First-principles data

Cr$_2$LiMo$_3$O$_{12}$ (P-1) by DFT-HSE06 => magnetization M 0.00 μB per atom
Al$_2$O$_3$ (C2/c) by DFT-HSE06 => Raman scattering efficiency of the strongest peak above 50 cm⁻¹ (HSE06) 4.2 10⁻⁹ per cm and steradian, HSE06-calculated total Raman efficiency S$_{tot}$ for shifts above 50 cm⁻¹ without LO lines 28.7 10⁻⁹ per cm and steradian, fraction of the total integrated Raman intensity in the strongest peak (HSE06) 15 %, highest Γ-point phonon frequency without LO–TO splitting (HSE06) 913 1/cm [expt.: Al2O3 (corundum, R-3c): highest zone-centre phonon = 751 cm⁻¹ (ceramic, Raman backscattering)]
Th2Co2In (Cmmm), (010) surface by RPBE => ΔE$_{ads}$ of undissociated N$_2$ at the RPBE level -0.72 eV
BaRuSnTc$_2$Zr$_4$ (P4/nmm) by DFT-r2SCAN => γ (most stable face and termination) 0.21 J/m2, WF of the most easily formed facet in its most stable termination 2.14 eV
OSc$_2$Sn (P3$_1$21), (11-21) slab by DFT-r2SCAN => surface energy 1.06 J/m2
Cd7ZnTe8 (F-43m) by r2SCAN+rVV10 => bulk modulus B 44 GPa
ClO$_5$YZr$_2$ (P2$_1$/c) by DFT-HSE06 => computed E$_{gap}$ 5.20 eV
HgSe$_2$Te$_3$Zn$_4$ (P1) by r2SCAN+rVV10 => density 6.19 g cm⁻³, E$_{hull}$ (compound itself excluded from the hull) 31 meV/atom, cohesive energy (E$_{coh}$) 2.57 eV per atom
CaPtSn (P-62m) by DFT-r2SCAN => density 8.88 g cm⁻³, E$_{hull}$ (compound itself excluded from the hull) 41 meV/atom, cohesive energy (E$_{coh}$) 4.62 eV per atom, N(E$_F$) 0.39 per eV per atom
KTi3N4 (P63/mmc) by DFT-r2SCAN => density 4.45 g cm⁻³, cohesive energy (E$_{coh}$) 5.79 eV per atom, N(E$_F$) 0.30 per eV per atom
Li$_2$O$_4$Te (P2$_1$/c) by r2SCAN+rVV10 => density 4.73 g cm⁻³, E$_{hull}$ (compound itself excluded from the hull) 16 meV/atom, cohesive energy (E$_{coh}$) 4.16 eV per atom [expt.: Li2O4Te (tetragonal, distorted inverse spinel, P4122): density = 4.48 g/cm³ (measured density)]
B$_2$Mn (P6$_3$/mmc) by a learned potential, on a structure that the potential relaxed and DFT didn't => volume of the MLFF-optimized structure without DFT optimization 7.73 Å³ per atom, energy of formation ΔE$_f$ from a machine-learned interatomic potential at the geometry optimized with that potential rather than DFT -0.273 eV per atom, machine-learned force field energy above the hull of competing phases (MLFF-optimised geometry, not optimised by DFT) 42 meV/atom [expt.: B2Mn (P6/mmm): volume = 7.92 Å³/atom (diffraction); B2Mn (hexagonal, P6/mmm): formation enthalpy = -94.1 kJ/mol, or -0.325 eV/atom (298.15 K)]